Computed values

crystal; symmetry; case; measured; theory; theoretical band gap [eV]
orthorhombic TiO2 (titania); Pnma; -; TiO2 (anatase, I41/amd): band gap = 3.2 eV (bulk value); HSEsol; 4.66
rhombohedral ordered In1.5Al0.5O3; R3; -; -; HSE06@PBE; 3.06
tetragonal ordered ZnS0.5Se0.5; P-4m2; +1.5% biaxial strain in the (110) plane, other dimensions held; -; PBE; 1.33
rhombohedral ordered CdSe0.5Te0.5; R3m; -; -; AM05; 0.29
cubic ordered Ge2.5Si0.5N4; F-43m; -; -; PBEsol; 1.81
Al2AsSb; R3m; -; -; HSE06@PBE; 1.19
SnPtS4; -; sheet; -; HSE06; 2.17
MoSi2-type Hf2Cu; I4/mmm; +0.8% biaxial strain in the (001) plane; -; PBEsol; 0.00
GeSSe; -; two-dimensional structure, +3% biaxial strain in its plane; -; HSE06; 0.99
InGa4Sb5; R3m; -1.5% uniaxial strain along [0001]; -; revTPSS; 0.00
2H-WSSe; P6_3mc; -; WSSe (P3m1): optical gap = 1.9 eV (film, 1 layer, 0 K, photoluminescence); revTPSS; 0.80
NiAs-type barium monoxide; -; -; BaO (Fm-3m): band gap = 3.9 eV; PBE0+SOC; 4.52
HfZrO4; C2/m; -; -; SCAN; 4.66
tetragonal ZrSnMg2S2O4; I4/m; -; -; HSE06@PBE; 3.38
tetragonal Ni2Co3Fe2; I4mm; +2.4% uniaxial strain along [110]; -; PBE; 0.00
orthorhombic ordered MoS1.5Se0.5; Pmn2_1; -1.5% biaxial strain in the (010) plane; MoS1.5Se0.5 (alloy, P63/mmc): optical gap = 1.79 eV (1 layer, photoluminescence); HSE06@PBE; 1.27
rhombohedral SnPbLa2O6; R-3; on the lattice of La2PbTiO6; -; PBE+U; 2.14
ZnAl2Se2Te2; C2; -; -; PBEsol; 1.39
rhombohedral BiScY2O6; R3; -; -; LDA; 3.20
SrTiO3; R3m; +0.75% biaxial strain in the (11-20) plane; unstrained SrTiO3 (perovskite): band gap = 3.2 eV (indirect, approximate); GW (G₀W₀@PBE); 3.76
tetragonal ordered Mg0.75Zn0.25O; P4/mmm; at 20 GPa; -; GW (G₀W₀@PBE); 5.48
orthorhombic SnZnMg3Pt3; Pmm2; -; -; LDA; 0.00
orthorhombic PbBr2 (lead dibromide); Cmce; -; PbBr2 (Pnma): optical gap = 3.97 eV (8 K, polarized reflectance); PBE0@PBE; 4.05
monoclinic ordered Ge0.25Si0.75O2; C2/m; +1.5% biaxial strain in the (100) plane; -; HSE06@PBE; 5.61